Simulation summary

Crystal  Symmetry  System  Method  Result  observed
Ta2Si  Fddd  (133) surface  r2SCAN  surface energy 2.65 J/m²  -
CoNiSi4  R-3m  (01-12) surface, no spin  r2SCAN  surface energy 1.46 J/m²  -
orthorhombic cesium cerium oxide (Cs2CeO3)  Cmc21  -  HSE06  calculated least direct gap 4.05 eV  -
orthorhombic V-Sn compound VSn2  Fddd  spin-paired calculation  r2SCAN+rVV10  calculated band gap 0.00 eV  -
Ca7Ga3N2  Cmmm  (001) surface  r2SCAN  surface energy 0.80 J/m²  -
15R-ZnS  -  lithium dopant on a zinc site (Li_Zn)  derived from HSE06, and from the study of a defect (r2SCAN, against HSE06's band edges, with one trapped carrier's self-interaction removed)  distance of the dopant's acceptor level from the nearer band edge 0.44 eV  -
LuAg8Zn16Al7O32  I-42m  -  r2SCANh  calculated band gap with spin-orbit coupling 1.54 eV; density 5.89 g/cm³; energy above competing phases 108 meV/atom  -
Co2Al3  I4/mmm  -  r2SCAN  calculated band gap 0.00 eV  -
monoclinic ordered SnTe0.25Se0.75  Pm  -  r2SCAN+rVV10  magnetic moment 0.00 μB per atom  -
In(IO3)2(OH)·H2O  P-1  -  r2SCAN+rVV10  calculated band gap 4.04 eV  -
Sc4AsS3  I4/mmm  -  r2SCAN+rVV10  volume 18.2 Å³ per atom  -
RuGa15Ge4Sb8Te4  Cm  (110) surface  r2SCAN+rVV10  surface energy 0.75 J/m²  -
YAgTe2  R-3m  -  r2SCAN+rVV10  magnetic moment 0.00 μB per atom  -
tetragonal scandium titanium arsenide (ScTiAs)  P4/nmm  (001) surface plane  PBEsol  work function 2.51 eV  -
Cd2Ta2O7  Fd-3m  interstitial Li  the study of a defect (r2SCAN, against HSE06's band edges)  defect's formation energy in mid-gap, under the growth that favours it -0.47 eV; interstitial's formation energy in mid-gap, from its element -2.69 eV  -
monoclinic SnAu2CdTe2Se2  C2  -  r2SCAN+rVV10  density 7.40 g/cm³; energy above competing phases 139 meV/atom; cohesive energy 3.03 eV/atom  -
FeN  F-43m  -  r2SCAN  largest atomic moment 3.18 μB; magnetisation 0.00 T; lead of parallel spins over the best other order -261 meV per magnetic atom  -
AgGa  Pnma  -  r2SCAN  volume 17.5 Å³ per atom  AgGa (Pm-3m): volume = 15.94 Å³/atom (diffraction)
Cs2NiO2  I4/mmm  start: r²SCAN  spin-polarised G0W0@r2SCAN (with r2SCAN+U's spin-orbit coupling added)  band gap by G0W0 from r2SCAN with spin-orbit coupling 3.94 eV; splitting of the conduction edge between the spins by G0W0 from r2SCAN with spin-orbit coupling 0.00 eV; margin from the conduction edge up to the lowest empty d level by G0W0 from r2SCAN with spin-orbit coupling 0.00 eV  -
trigonal cesium iron chloride (Cs3Fe2Cl9)  P-3m1  -  r2SCAN+U+rVV10  formation energy -1.67 eV per atom  -
hexagonal yttrium thallium antimonide (Y10Tl3Sb3)  P-62m  -  r2SCAN+rVV10  volume 28.2 Å³ per atom  -
MgCdGe2P4  I-4  (110) surface  r2SCAN  surface energy 0.78 J/m²  -
rhombohedral scandium indium sulfide (Sc3InS6)  R3  -  r2SCANh  volume 21.4 Å³ per atom  -
Nb2Ni7  C2/m  -  r2SCAN  magnetic moment 0.00 μB per atom  -